{"formula": "ReIr2B2", "sg": "I4/mmm", "xc": "DFT (LDA)", "net spin moment [μB per atom]": 0.00}
{"formula": "Al1 F9 Sc2", "sg": "P-3m1, no. 164", "xc": "DFT-HSE06", "calculated direct band gap [eV]": 9.03}
{"formula": "Au1 Ba1 Bi1", "sg": "P4/nmm, no. 129", "xc": "r2SCAN+rVV10", "enthalpy of formation [eV atom⁻¹]": -0.76}
{"formula": "Al5 Ge1 K1 Sr1", "sg": "P4/nmm, no. 129", "xc": "r2SCAN+rVV10", "net spin moment [μB per atom]": 0.00}
{"formula": "Cu3 Li1 Se4 Sr2", "sg": "Pmn2_1, no. 31", "xc": "r2SCAN+rVV10", "enthalpy of formation [eV atom⁻¹]": -1.21}
{"formula": "(311) Pd4 Rb1 Sr1 surface", "sg": "F-43m, no. 216", "xc": "DFT-r2SCAN", "surface energy [J/m²]": 0.89}
{"formula": "Hf1 I6 K2", "sg": "P-3, no. 147", "xc": "rev-vdW-DF2", "mean atomic volume [Å³ per atom]": 41.1}
{"formula": "Au on Pd(100) at −2% strain, at 273 K and 0.0014 ML/s", "xc": "DFT-PBE", "adatom diffusion barrier on a flat terrace [eV]": 0.553, "step-down diffusion barrier [eV]": 0.483}
{"formula": "Bi1 Pb3", "sg": "Pm-3m, no. 221", "xc": "r2SCAN+rVV10", "mean atomic volume [Å³ per atom]": 30.8}
{"formula": "La", "sg": "Im-3m, no. 229", "case": "no spin", "xc": "DFT-r2SCAN", "mean atomic volume [Å³ per atom]": 38.3, "measured": "La (Fm-3m): volume 37.30 Å³/atom (diffraction)"}
{"formula": "Li2Ca4O5", "sg": "P-3m1", "xc": "DFT-r2SCAN", "net spin moment [μB per atom]": 0.00}
{"formula": "(11-23) K1 Sb1 Zn1 surface", "sg": "P6_3/mmc, no. 194", "xc": "r2SCAN+rVV10", "surface energy [J/m²]": 0.57}
{"formula": "Ba2 H6 Ru1", "sg": "Fm-3m, no. 225", "xc": "DFT-HSE06", "calculated energy gap [eV]": 3.20}
{"formula": "LaAl3Ge", "sg": "I4mm", "xc": "DFT-PBE", "mean atomic volume [Å³ per atom]": 21.0}
{"formula": "Cu Σ5(210) with two B", "xc": "VASP (PBEsol)", "grain boundary formation energy [J/m²]": -0.687, "GB segregation energy [eV per solute]": -1.53, "excess free volume per unit boundary area [Å]": 0.550}
{"formula": "Re2B", "sg": "I4/mcm", "case": "(112) surface", "xc": "DFT-PBE", "surface energy [J/m²]": 3.01}
{"formula": "PuIr4B4", "sg": "P42/n", "xc": "DFT-r2SCAN", "net spin moment [μB per atom]": 0.00}
{"formula": "Pd1 Pt1 Si3", "sg": "P6_3mc, no. 186", "case": "compare: mixture", "xc": "BEEF-vdW against the same mixture", "E(compound) − E(competing-phase mixture) in BEEF-vdW [meV per atom]": 116}
{"formula": "(100) Ge2 Pb1 Rh3 surface", "sg": "P2_1/c, no. 14", "xc": "RPBE", "remark": "on (100), nearest to Rh", "RPBE activation energy for H2 dissociation from the gas phase [eV]": 0.38, "transition-state energy ETS for dissociative adsorption of H2 with the RPBE functional [eV]": 0.38, "RPBE dissociative adsorption energy of H2 (adjacent fragments) [eV]": 0.08}
{"formula": "Si with 7% Ge, doped with 10^18.55 cm⁻³ B, grown at 900 °C", "xc": "VASP (PBEsol with hybrid band edges)", "log10 hole carrier concentration (cm-3)": 18.55, "EA − EV [eV]": 0.0260, "chemical-potential supersaturation [eV]": -0.302}
{"formula": "Ba3 Ca3 Ir1 Pt2", "sg": "P-62m, no. 189", "case": "H at an interstitial site", "xc": "DFT-r2SCAN", "binding energy Eb of one inserted H atom [eV]": 0.80, "relaxation volume of one H interstitial [Å3]": 6.4, "H-induced change in net cell magnetic moment (one atom added) [μ_B]": 0.00}
{"formula": "B1 Re3", "sg": "Cmcm, no. 63", "xc": "DFT-PBEsol", "mass per unit volume [g/cm3]": 19.36, "total DOS at the Fermi energy [per eV per atom]": 0.56, "measured": "density 19.36 g/cm³ (orthorhombic, theoretical density from lattice)"}
{"formula": "(10-12) Au1 Ge1 K1 surface", "sg": "P6_3/mmc, no. 194", "xc": "DFT-PBE", "surface energy [J/m²]": 0.31}
{"formula": "GaAs incorporating 50% GaP and 10^18.5 beryllium atoms per cm³, grown at 480 °C with anion share 0.6 under a hydrogen pressure of 10^−3.5 bar and subsequently heat-treated at 350 °C", "xc": "Our DFT code (r2SCAN)", "remark": "an upper limit", "log₁₀ of the concentration of compensating charges in cm⁻³": 12}